Calculated properties

At the r2SCAN level, a V(Zr)[0] center in TiZrHfN3 (space group P3m1, no. 156) (24-atom cell) shows an average displacement of first-nearest-neighbor atoms away from the defect site of 0.060 Å and a maximum displacement of a host atom from its unrelaxed position of 0.123 Å.
According to LDA, MoSeTe (space group P-6m2, no. 187) (remark: doubtful: it includes the strain energy of another functional's geometry) has a ΔE_f of -0.44 eV per atom.
According to PBE+rVV10L, a sheet of 3R-MoSSe (space group R3m) (1 layer) has a calculated VBM–CBM gap of 1.62 eV. Measurements on MoSSe (P3m1) find a band gap of 1.96 eV (film, 1 layer, 13 K, scanning tunnelling spectroscopy).
At the PBE+D3(BJ) level, a N(S) center in MoWO2S2 (space group P-6m2, no. 187) (1 in 8) shows a substitution energy of 1.48 eV.
According to PBE0@PBE, a (100)-oriented Ga3As2P surface (space group I-4m2, no. 119) (4.0 Å film) has a calculated VBM–CBM gap of 3.08 eV.
According to PBEsol, Cd3ZnTeSe3 (space group R3m) has a longitudinal acoustic velocity (polycrystalline average) of 3.617 km s⁻¹, a transverse sound velocity v_t of the polycrystalline aggregate of 1.663 km s⁻¹ and a θ_D from elastic constants of 182.9 K.
At the optB88-vdW level, a (001)-oriented rock-salt columbium carbide surface (6.7 Å film) shows an E_vac − E_F of 3.99 eV. As measured, NbC (Fm-3m) has a work function of 4.02 eV (298 K).
According to HSE06@PBE, anatase-type zirconium(IV) oxide (space group I4_1/amd, no. 141) has a calculated VBM–CBM gap of 5.85 eV. As measured, ZrO2 (phase not stated) has a band gap of 5.8 eV.
According to PBE, a V(Mg)[0] center in ZnMg3O4 (space group Pm-3m, no. 221) (32-atom cell) (remark: doubtful: the moment doesn't fit the electron count, so bands are partly filled on this k-mesh) has a total magnetization of the cell of 0.738 μB and a largest local magnetic moment (spin contribution) of 0.048 μB.
According to MACE-MPA-0 (machine-learned potential), a V(Te)[0] center in NbTaS2Te2 (space group P-6m2, no. 187) (24-atom cell, from the pure elements) (remark: doubtful: it includes the strain energy of another functional's geometry) has a ΔE_f of 1.70 eV.
According to PBE, SnCdLi2S4 (space group Pmn2_1, no. 31) has an a of 8.054 Å, a length of lattice vector b of 7.048 Å and a cell length c of 6.592 Å. As measured, it has a = 7.955, b = 6.968, c = 6.489 Å (single crystal, 295 K, single-crystal X-ray diffraction, on the paper's own axes).
At the PBE level, a V(Te)[0] center (site 2 of 6) in BiSb3Te6 (space group Cm, no. 8) (30-atom cell) shows an average displacement of first-nearest-neighbor atoms away from the defect site of -0.139 Å and a maximum displacement of a host atom from its unrelaxed position of 0.467 Å.